r²SCAN gives La4MgSi4 (Pnma) a formation enthalpy of -0.56 eV/atom.
r²SCAN predicts that Zr$_4$Cu$_3$N$_4$S$_4$ (R$\bar{3}$m, #166) has a bulk modulus B of 135 GPa.
r²SCAN predicts that WTl$_2$O$_6$(30$\bar{1}$) surface (P2$_1$/c, #14) has an E$_{surf}$ of 0.82 J/m².
r²SCAN gives Hf2CN (R-3m) a shear modulus of 199 GPa and an E of 477 GPa.
G₀W₀@r²SCAN, before the exciton gives Sn$_2$(AsO$_4$)(PO$_4$)(OH)$_2$·2H$_2$O (P$\bar{1}$, #2) a calculated QP gap E$_g$ (G₀W₀, no e–h interaction) of 6.53 eV.
r²SCAN gives the (105) surface of Ba3Bi2Zn2Sc2O5 (I4/mmm) an E$_{surf}$ of 0.66 J/m².
a fit to the RPA's screening (on r²SCAN's bands) gives InBaGe$_4$N$_7$ (P6$_3$mc, #186) a reciprocal screening length of 1.40 Å⁻¹.
r²SCAN gives Pt$_3$ScY$_4$ (I4/mcm, #140) a bulk modulus B of 89 GPa.
r²SCAN gives Fe$_2$Nb$_2$GeSi (Pmc2$_1$, #26) a net magnetization of 0.00 μ_B/atom.
r²SCAN+rVV10 predicts that 4H-tin(IV) sulfide has an interlayer sliding barrier of 1.51 meV Å⁻² and a sliding barrier ΔE$_{slide}$ (larger value if there are two inequivalent gaps) of 1.51 meV Å⁻².
r²SCAN gives HfTi4N4 (C2/c) a net magnetization of 0.00 μ_B/atom.
r²SCAN predicts that Sc$_5$Ge$_4$(010) surface (Pnma, #62) has a work function φ of 4.88 eV.
r²SCAN gives Mo$_4$Bi$_3$O$_{16}$ (Cc, #9) (remark: the magnetic order is undecided) a maximum local magnetic moment of 0.28 μB, a volume magnetization μ$_{0M}$ of 0.04 T, a magnitude of the spin polarization at the Fermi level of 57 % and a min(E$_{non}$-FM) − E$_{FM}$ of 0.0 meV per magnetic atom.
r²SCAN predicts that HfAl$_2$BaO$_6$ (P$\bar{1}$, #2) has a decomposition energy ΔE$_d$ (compound minus competing phases) of 35 meV/atom.
an optimally tuned hybrid (PBE-based, with a spin-orbit correction) predicts that ScZnCuS$_3$ (R3m, #160) has a calculated direct–fundamental bandgap difference (optimally tuned hybrid functional) of 0.62 eV.
RPBE predicts that TcTa$_2$B$_2$(112) surface (Pmmn, #59) has an E$_{ad}$ of N using RPBE of -1.56 eV.
r²SCAN+rVV10 predicts that HgS$_5$ (P$\bar{4}$b2, #117) has a V/N of 29.2 A^3/atom.
r²SCAN gives Al$_{12}$Au$_3$Cu$_2$Si (C2/m, #12) a formation enthalpy of -0.30 eV/atom.
r²SCAN+rVV10 gives BiIrSe (Pbca) a density ρ of 12.37 g/cm3, a decomposition energy ΔE$_d$ (compound minus competing phases) of 15 meV/atom and an E$_{coh}$ per atom of 4.60 eV/atom. As measured, BiIrSe (pyrite type, P213) has a density of 12.82 g/cm³ (298 K, ordered, X-ray density).
HSE predicts that CuAl$_2$O$_4$H (P2$_1$/m, #11) has a calculated direct band gap of 4.16 eV.
r²SCAN+U predicts that K2BaV2(PO4)4 (C2/m) (remark: the magnetic order is undecided) has a net magnetization of 0.00 μ_B/atom.
HSE predicts that Ca7PbCu8O16 (P4/mmm) has a V/N of 12.0 A^3/atom.
r²SCAN+rVV10 predicts that B2 PdLu has a formation enthalpy of -0.94 eV/atom.
r²SCAN gives Nb3Co2Au3 (P4/mmm) a maximum local magnetic moment of 1.60 μB, a volume magnetization μ$_{0M}$ of 0.00 T, a magnitude of the spin polarization at the Fermi level of 0.00 % and a min(E$_{non}$-FM) − E$_{FM}$ of -56 meV per magnetic atom.
r²SCAN predicts that lanthanum indium oxide (LaInO$_3$) (R3c, #161) has a V/N of 14.3 A^3/atom. In experiments on LaInO3 (Pnma), the volume is 13.97 Å³/atom (295 K, diffraction).
r²SCAN gives Pt2TlIn (P-6m2) a V/N of 21.0 A^3/atom.
r²SCAN gives Ta$_2$MnCu$_3$Rb$_6$Se$_4$S$_8$(001) surface (Fddd, #70) an E$_{surf}$ of 0.13 J/m².
r²SCAN gives LiZnAsS4 (I-4) a formation enthalpy of -0.65 eV/atom.
r²SCAN+rVV10 gives TlSiTe2 (I-42m) a shear modulus of 8 GPa and an E of 20 GPa.
r²SCAN gives strontium orthoborate (Sr$_3$(BO$_3$)$_2$) (R$\bar{3}$c, #167) a calculated electronic band gap of 5.18 eV.
r²SCAN gives Ti$_4$ZrScZn$_{12}$O$_7$N$_{11}$(010) surface (Pc, #7) (remark: on (010), C next to Zr, H to O) a r2SCAN final-state (FS) energy of CH$_4$ split into neighbouring adsorbates of -0.16 eV.
HSE predicts that MoNb$_2$O$_8$ (P1, #1) has a calculated direct band gap of 3.81 eV.